DFT results

Formula  Symmetry  experiment  Method  Average volume per atom [Å³ per atom]
KHCO2  Cmcm  -  r²SCAN  13.7
CoRb2I4  P21/m  volume = 43.51 Å³/atom (diffraction)  r2SCAN+rVV10  41.6
K5AuO2I2  Pbam  volume = 27.84 Å³/atom (diffraction)  r²SCAN  27.9
VLi2Te2O9  P-1  -  r2SCAN+U  12.0